Simulation summary

A-type Pr2O3, -3% strain applied along the [1-100] axis by SevenNet-l3i5 (machine-learned potential) => strain energy 3.600 meV atom⁻¹, uniaxial stress (tension positive) -2.569 GPa
NaAsVO4 in R-3 by r2SCAN meta-GGA => net spin moment 0.0 μ_B/atom
Ga2Zn2Ca in P4/nmm by DFT (PBE) => electronic DOS in a window of about ±0.2 eV centered on the Fermi energy 0.326 states/eV per atom
Al2Cu3Ag3 in R-3m, biaxially strained by -3.6% in the (0001) plane by DFT (PBEsol) => strain along the (0001) plane normal 3.220 %
MoTaS4 in P-6m2 by SCAN (remark: doubtful: it includes the strain energy of another functional's geometry) => heat of formation -1.0 eV per atom
Zr2SrBaO6 in P4/mmm, biaxially strained by +2% in the (001) plane by r2SCAN meta-GGA (remark: doubtful) => harmonic average of the effective mass of holes over crystal directions 1.324 m₀
CdS in P-6m2 by PBE+D3(BJ) => V/N 21 Å³/atom [observed: CdS (F-43m): volume = 24.81 Å³/atom (diffraction)]
PbK4O4 in P-1, external pressure of 0.5 GPa by r2SCAN meta-GGA => first-shell O bond distance (max.) 2.093 Å, ΔV/V -1.394 %
Sn3Hf2O10 in Cmmm by MACE-MPA-0 (machine-learned potential) (remark: without LO-TO splitting) => highest Γ-point phonon frequency 730 1/cm
Nb2LiKO6 in R32 by DFT (PBEsol) => harmonic average of the effective mass of holes over crystal directions 1.960 m₀
Cu7Pd in Pmm2 by GFN1-xTB (tight binding) => bulk modulus 83 GPa
Al2InSc3N6 in Cm, biaxially strained by -0.75% in the (001) plane by DFT (PBEsol) => first-shell In bond distance (max.) 2.299 Å, strain along the (001) plane normal 0.317 %
SnBaO3 in R-3 by HSE06@PBE => calculated minimum direct band gap 4.720 eV [observed: SnBaO3 (cubic perovskite, Pm-3m): smallest direct gap = 3.57 eV (single crystal, 300 K, STEM-EELS)]
cubic TiPbO3, initialized in Pm-3m symmetry by HSE06 hybrid DFT => calculated VBM–CBM gap 2.7 eV
Ag4Zn3Sc in Im-3m by PET-MAD-S 1.6 (machine-learned potential) => V/N 17 Å³/atom
wurtzite SiGe in P63mc by rSCAN => V/N 21 Å³/atom
PdBi in P2_1/c by MACE-MPA-0 (machine-learned potential) => heat of formation -0.3 eV per atom
GeSi2O6 in C222, biaxially strained by +2.4% in the (001) plane by r2SCAN meta-GGA => calculated VBM–CBM gap 5.1 eV
AlNbO2 in R-3m by SevenNet-l3i5 (machine-learned potential) (remark: without LO-TO splitting) => highest Γ-point phonon frequency 796 1/cm
SnTiSr2O6 in P4/mbm by DFT (PBE) => theoretical density 5.608 g cm⁻³, average nearest-neighbor distance 2.128 Å, lattice constant a 5.652 Å, unit-cell edge length c 8.118 Å, avg. NN distance at the Ti site (6 neighbors) 1.986 Å
TaMg2Sb3O12 in Cmm2 by r2SCAN meta-GGA => heat of formation -2.2 eV per atom
Ni8GeSi7 in Pm, biaxially strained by +3% in the (100) plane by r2SCAN meta-GGA => first-shell Ni bond distance (max.) 2.917 Å, strain along the (100) plane normal -3.120 %
L21 SnFe2Ti, biaxially strained by -1% in the (001) plane by DFT (PBE) (remark: doubtful) => electronic DOS in a window of about ±0.2 eV centered on the Fermi energy 0.131 states/eV per atom
MoRb2Cl6 in Fm-3m by r2SCAN meta-GGA => calculated VBM–CBM gap 0.0 eV
Al2Ga6TeSe7 in P3m1 by r²SCAN+D3(BJ) => V/N 25 Å³/atom
CuCo in Pmm2, biaxially strained by +1.5% in the (001) plane by PET-OMat-S (machine-learned potential) => V/N 12 Å³/atom
SnGeSi4N8 in Pm, +1.6% biaxial strain in the (001) plane by DFT (PBE) => first-shell Sn bond distance (max.) 2.041 Å, strain along the (001) plane normal -1.177 %
MnFeCo3Ni3 in P4mm by PET-OMat-S (machine-learned potential) => bulk modulus 166 GPa
Nb3Ta3CN2 in P3m1 by DFT (PBEsol) => lattice constant a 3.102 Å, unit-cell edge length c 14.51 Å, theoretical density 11.83 g cm⁻³, average nearest-neighbor distance 2.162 Å, d_min(Ta–first shell) 2.149 Å, first-shell Ta bond distance (max.) 2.173 Å
NbP in Fm-3m by revPBE => V/N 16 Å³/atom
Bi2Te3 in R-3m by PBE+D3(BJ) => theoretical density 7.901 g cm⁻³, average nearest-neighbor distance 3.103 Å, lattice constant a 4.387 Å, unit-cell edge length c 30.30 Å, avg. NN distance at the Bi site (6 neighbors) 3.155 Å [observed: density = 7.862 g/cm³ (tellurobismuthite, Bi2Te2S type, 298 K, X-ray diffraction), a = 4.383, c = 30.487 Å (tellurobismuthite, hexagonal axes)]
AlGa7As8 in Cm, biaxially strained by -2% in the (100) plane by DFT (PBE) => lattice constant a 14.21 Å, lattice parameter b 7.988 Å, unit-cell edge length c 6.917 Å, theoretical density 4.985 g cm⁻³, average nearest-neighbor distance 2.461 Å, d_min(Ga–first shell) 2.464 Å